Formula & Symmetry & System & Theory & Remark & Computed lowest direct bandgap [eV] & expt. \\
\hline
InGa2AlP4 & P3m1 & (11-20) surface, 3.9 Å film & DFT-HSE06 & - & 2.882 & - \\
Ag$_{5}$F$_{3}$Br$_{2}$ & C2/m & - & HSEsol+SOC & - & 1.405 & - \\
TlInF$_{3}$ & C2/m & (110)-oriented surface, 12.5 Å slab & DFT-HSE06 & - & 3.541 & - \\
LaH$_{2}$I & R$\bar{3}$m & - & r2SCAN+rVV10 & - & 2.972 & - \\
Pb$_{2}$Sn$_{4}$S$_{3}$Se$_{3}$ & P2/m & (110)-oriented surface, 3.6 Å slab & DFT-HSE06 & - & 1.067 & - \\
BaBF$_{5}$ & Pmn2$_{1}$ & - & sX-LDA & - & 9.718 & - \\
CaMg2AsSb & P3m1 & (11-20) surface, 11.2 Å film & HSEsol & - & 1.517 & - \\
Mo$_{3}$Re$_{2}$S$_{10}$ & Cm & isolated sheet, 1-layer slab & rev-vdW-DF2 & - & 0.380 & - \\
TlSbF$_{6}$ & C2/m & (100)-oriented surface, 7.6 Å slab & DFT-PBEsol & - & 4.677 & - \\
Ga$_{4}$AlAsSb$_{4}$ & Cm & - & DFT-HSE06 & - & 0.862 & - \\
CsO$_{3}$Cl & R3m & (11$\bar{2}$0)-oriented surface, 9.5 Å slab & HSE06@PBE & - & 6.914 & - \\
In$_{2}$Al$_{2}$PSb$_{3}$ & Cm & (010)-oriented surface, 10.9 Å slab & DFT-HSE06 & - & 1.552 & - \\
Ag2SnSe3 & - & (010) film, about 13 Å thick ({110} on the underlying cubic axes) & DFT-HSE06 & doubtful & 0.329 & - \\
MgCN$_{2}$ & I$\bar{4}$2d & - & vdW-DF2 & - & 4.318 & - \\
In$_{2}$Al$_{3}$PAs$_{4}$ & Cm & (010)-oriented surface, 8.2 Å slab & DFT-PBEsol & - & 1.148 & - \\
ZnTiO$_{3}$ & Cmc2$_{1}$ & (010)-oriented surface, 6.8 Å slab & DFT-HSE06 & - & 3.967 & bulk ZnTiO3 (R-3): band gap 3.1 eV \\
RbBrF$_{2}$ & R$\bar{3}$m & (11$\bar{2}$0)-oriented surface, 6.8 Å slab & HSE12s & - & 4.890 & - \\
Pb$_{5}$Se$_{2}$Te$_{3}$ & R$\bar{3}$m & - & DFT-HSE06 & - & 0.951 & - \\
SrNiO$_{3}$ & P6$_{3}$mc & - & SOGGA & - & 1.423 & - \\
LuSeO$_{3}$F & P2$_{1}$/m & (010)-oriented surface, 13.8 Å slab & DFT-HSE06 & doubtful: the cells may differ in a second way, such as a distortion that only some of them made, so their differences needn't come from the stated change & 5.437 & - \\
Cu$_{2}$SiTe$_{3}$ & Fdd2 & (010)-oriented surface, 12.5 Å slab & DFT-HSE06 & - & 0.882 & - \\
CaMoO$_{4}$ & I4$_{1}$/amd & (110)-oriented surface, 10.4 Å slab & DFT-PBEsol & - & 3.660 & bulk CaMoO4 (tetragonal scheelite, I41/a): band gap 4.5 eV (single crystal, optical absorption) \\
Hg$_{2}$SiTe$_{4}$ & I$\bar{4}$2m & (101)-oriented surface, 11.1 Å slab & DFT-HSE06 & - & 1.943 & - \\
ScSeS & P$\bar{1}$ & (100)-oriented surface, 3.7 Å slab & DFT-HSE06 & - & 1.530 & - \\